Computed values

Within DFT-LDA, hexagonal La5Sb3 (P63/mcm, No. 193) (lattice parameters set to La5Pb3 values) is found to have an electronic DOS in a window of about ±0.4 eV centered on the Fermi energy of 1.029 states/eV per atom.
cubic Mg3Zr (Pm-3m, No. 221) was studied in DFT-LDA, where its theoretical VBM–CBM gap equals 0.00 eV.
rhombohedral N8Pb3Si3 (R3, No. 146) was studied in PBE+D3, where its heat of formation equals 0.20 eV atom⁻¹.
Within AM05, tetragonal CdCsN2Y (P-4m2, No. 115) is found to have a direction-averaged hole mass m_h (harmonic mean) of 1.689 m_e.
Within PBE+D3(BJ), rhombohedral ordered InSe0.5S0.5 (R3m, No. 160) (+3.38% [1-100]/[0001] shear strain) is found to have a wavenumber of the lowest-lying optical phonon at the Brillouin zone centre (negative if imaginary) of 39.77 1/cm.
corundum-type indium(III) sulfide was studied in PBEsol+D3(BJ), where its theoretical VBM–CBM gap equals 0.16 eV. When In2S3 (β, I41/amd) is measured, the band gap is 2.1 eV (indirect).
Within rigid-ion Morse (force field), anatase-type tin dioxide is found to have a volume per atom of 13.2 A^3/atom. When SnO2 (P42/mnm) is measured, the volume is 11.92 Å³/atom (diffraction).
Within PET-OMat-S (machine-learned potential), orthorhombic Si2VZr (Cmmm, No. 65) is found to have a volume per atom of 15.6 A^3/atom.
Within GGA-PBEsol, WMo (Ama2) is found to have a volume per atom of 15.8 A^3/atom.
Within GGA-PBE, ZrMo2O8 (C2/c) (+3% biaxial strain in the (010) plane) is found to have a longest center-to-vertex distance in the O coordination polyhedron of 2.495 Å and an out-of-plane strain normal to (010) of -3.427 %.
hexagonal close-packed zinc (ε_[0001] = +1%, uniaxial) was studied in r2SCAN meta-GGA, where its electronic DOS in a window of about ±0.2 eV centered on the Fermi energy equals 0.178 states/eV per atom, its mean Fermi velocity ⟨v_F⟩ equals 15.08 10⁵ m/s and its axial stress under uniaxial loading (tensile positive) equals 1.417 GPa.
Within GGA-PBEsol, tetragonal STO (I4/mcm, No. 140) (ε_[001] = +1%, uniaxial) (remark: without LO-TO splitting) is found to have a highest phonon wavenumber at q = 0 (without LO–TO splitting) of 813 1/cm. As measured, unstrained SrTiO3 (cubic perovskite, Pm-3m) has a highest zone-centre phonon of 546 cm⁻¹ (earlier experimental reports).
orthorhombic BGaPSb (Pmm2, No. 25) was studied in PET-OMAD-S (machine-learned potential) (remark: doubtful: it relaxed to a cell whose proportions differ from the given one's by over 8%), where its heat of formation equals 0.08 eV atom⁻¹.
Within GGA-PBE, Ga4P2AsSb (Cm) is found to have a theoretical density of 4.703 g/cm3, a ⟨d_NN⟩ of 2.435 Å, a lattice parameter along the a axis of 13.48 Å, a cell parameter along the b axis of 4.062 Å, a length of lattice vector c of 7.037 Å and a conventional unit cell angle β of 100.0 degrees.
trigonal Al4SSeTe2 (P3m1, No. 156) was studied in PBE+D3(BJ), where its C13 equals 11.60 GPa, its C33 equals 33.42 GPa and its C44 equals 9.41 GPa.
trigonal In2NP (P3m1, No. 156) was studied in MACE-MPA-0 (machine-learned potential), where its wavenumber of the lowest-lying optical phonon at the Brillouin zone centre (negative if imaginary) equals 62.49 1/cm.
Within GGA-PBEsol, Sr2HfTiO6 (P4/mbm) is found to have a maximum phonon frequency at Γ (simulation cell) of 836.2 1/cm and a ΔE relative to the I4/m configuration of -0.231 meV atom⁻¹.
Within TPSS, monoclinic CoMnOS (Cm, No. 8) (ε_[010] = +2%, uniaxial) is found to have a net magnetization of 0.00 μB/atom.
trigonal Cd2Hg2S3Se (P3m1, No. 156) was studied in TASK, where its direction-averaged hole mass m_h (harmonic mean) equals 0.305 m_e.
trigonal HfMoS3Te (P3m1, No. 156) was studied in rev-vdW-DF2, where its volume per atom equals 21.5 A^3/atom.
Within GGA-PBEsol, monoclinic Al3Ga2InP6 (Pm, No. 6) (remark: doubtful) is found to have a conduction-band effective mass of 0.40 m_e.
Within PBE+D3(BJ), trigonal HfS6Sn2 (P-3m1, No. 164) is found to have a heat of formation of -0.92 eV atom⁻¹.
Within GGA-PBEsol, hexagonal CoCr6Mo (P-6m2, No. 187) (lattice parameters set to MoRe6Co values) (remark: doubtful) is found to have a ⟨d_NN⟩ of 2.530 Å and an average distance from the Cr site to its 12 nearest neighbors of 2.712 Å.
Within GGA-PBEsol, trigonal CrNiSTe (P3m1, No. 156) is found to have a theoretical density of 7.005 g/cm3, a ⟨d_NN⟩ of 2.454 Å, a lattice parameter along the a axis of 3.571 Å, a length of lattice vector c of 5.804 Å and an average distance from the Ni site to its 7 nearest neighbors of 2.510 Å.
Within GGA-PBEsol, trigonal CaGeP2 (P3m1, No. 156) is found to have a theoretical density of 2.826 g/cm3, a ⟨d_NN⟩ of 2.388 Å, a lattice parameter along the a axis of 3.993 Å, a length of lattice vector c of 7.432 Å and an average distance from the Ca site to its 4 nearest neighbors of 2.725 Å.
Within DFT-LDA, tetragonal LaMnPS (P4/nmm, No. 129) (at a pressure of 8 GPa) is found to have an electronic DOS in a window of about ±0.2 eV centered on the Fermi energy of 0.637 states/eV per atom, a spin polarization near the Fermi level of -4.57 % and a highest spin magnetic moment among all atomic sites of 1.377 μ_B.
GaB4P5 (Cm) was studied in GGA-PBE, where its volume per atom equals 13.3 A^3/atom.
wurtzite zinc selenide was studied in DFT-LDA, where its heat of formation equals -0.67 eV atom⁻¹. In experiments on ZnSe (F-43m), the formation enthalpy is -163.2 kJ/mol, or -0.8457 eV/atom (298 K).
TaSbO5 (Amm2) was studied in MACE-MPA-0 (machine-learned potential), where its arithmetic mean of the Voigt and Reuss shear moduli equals 78.62 GPa, its Young's modulus E in the Hill approximation equals 206.2 GPa and its maximum phonon frequency at Γ (simulation cell) equals 892.7 1/cm.
tetragonal ordered Cd0.5Hg0.5Te (P-4m2, No. 115) (at a pressure of 3 GPa) was studied in GGA-PBEsol (remark: without LO-TO splitting), where its highest phonon wavenumber at q = 0 (without LO–TO splitting) equals 167 1/cm.
hexagonal cadmium sulphide was studied in mBJ, where its theoretical VBM–CBM gap equals 2.75 eV. Experimentally, it has a band gap of 2.42 eV.
Within GGA-PBEsol, YGaSe2H2 (Pmm2) is found to have a heat of formation of -0.56 eV atom⁻¹.